According to PET-OMat-S (machine-learned potential), the Fe-Co-Mn compound Fe$_3$Co$_2$Mn [#164] (ε$_{biax}$ = +2% in the (10$\bar{1}$0) plane) has a V/N of 11 A^3/atom.
Experimentally, unstrained LuBO3 (R-3c) has a volume of 11.31 Å³/atom (diffraction). According to PBEsol, calcite LuBO3 [R-3c] (-1% biaxial strain in the (0001) plane) has a V/N of 11 A^3/atom.
According to rev-vdW-DF2, TaSi$_3$C$_2$Ge$_2$ [#156] (external pressure of 6 GPa) has a V/N of 14 A^3/atom.
According to LDA, SiSbCl [#156] has a V/N of 24 A^3/atom.